crystal & symmetry & case & method & result & expt. \\
\hline
A-Gd$_{2}$O$_{3}$ & - & (0001) plane strained biaxially by -1% & PBEsol & largest atomic spin magnetic moment 6.777 μB; strain energy 2.500 meV per atom; direction-averaged in-plane stress σ$_{ip}$ (positive for tension) -2.885 GPa & - \\
rock-salt CdS & - & - & r2SCAN & bulk elastic modulus 83 GPa & CdS (P63mc): bulk modulus 61.5 GPa \\
layered perovskite Sr2MoO4 & I4/mmm & at 3 GPa & PBE & theoretical E$_{g}$ 0.0 eV & Sr2MoO4 (I4/mmm) at ambient pressure: band gap 0 eV (a metal, no gap) \\
N2 Sn1 Zn1 & P$\bar{6}$m2 & - & PBE+D3(BJ) & DOS near E$_{F}$ (about ±0.2 eV) 0.261 states/eV per atom; mean Fermi speed 2.877 10⁵ m/s & - \\
S3 Sn1 Zn2 & P$\bar{3}$m1 & - & PBEsol & bulk elastic modulus 82 GPa & - \\
Ni4Bi3Sb & P-6m2 & on the lattice of Pd4Bi3Sb & PBEsol & ⟨d$_{NN}$⟩ 2.741 Å; Ni-site bond length averaged over the 8 nearest neighbours 2.814 Å & - \\
Ga1 In2 Se3 & C2/m & - & LDA & electron band mass 0.17 m_0 & - \\
Ag1 Al1 Cd2 S4 & Pmn2$_{1}$ & (001) plane strained biaxially by +1% & PBEsol & average volume per atom 23 Å3/atom & - \\